Computed values

crystal  symmetry  method  result  observed
Na2Mg(SO4)2  P-3  diffusion Monte Carlo on cohesion (with LDA's fixed nodes, against r2SCAN)  change in cohesive energy on going from DFT to diffusion QMC -0.07 eV atom⁻¹  -
Hf3S4  No. 65  r²SCAN  compression modulus 113 GPa  -
ScGaO3  No. 221  DD-r2SCANH with spin-orbit coupling  calculated energy gap 3.0 eV  -
Ga3Te  R-3m  r2SCAN+rVV10  compression modulus 51 GPa  -
MnFeGa  No. 156  r²SCAN  shear modulus G 56 GPa; Young's modulus 149 GPa  -
Li2PbO3  No. 15  r²SCAN  heat of formation -1.6 eV atom⁻¹  -
MnTa4S8  P63/mmc  r²SCAN  density ρ 7.08 g/cm³; E_compound − E_competing phases -11 meV per atom; cohesive energy of the solid 5.78 eV atom⁻¹; density of states at the Fermi level 0.36 per eV per atom  -
Rb2GeTeO6  No. 74  r²SCAN  density ρ 5.56 g/cm³; E_compound − E_competing phases 174 meV per atom; cohesive energy of the solid 3.93 eV atom⁻¹  -
MnIr2Al4  No. 166  r²SCAN  heat of formation -0.9 eV atom⁻¹  -
Ag3PS4  No. 31  the RPA on the volume (on r2SCAN's orbitals)  V0 (RPA) 21.19 Å³ per atom  volume 21.32 Å³/atom (diffraction)
CoTi2S4  C2/m  r²SCAN  maximum local moment m_max 1.76 μB; saturation magnetization 0.00 T; unsigned degree of spin polarisation at EF 0.00 %; E(lowest non-FM order) − E(FM) -26 meV per magnetic atom  -
Cr9FeB6  No. 87  r²SCAN  γ at τ_max 16 %; peak shear stress of the perfect crystal on (001) along the a axis 27.8 GPa  -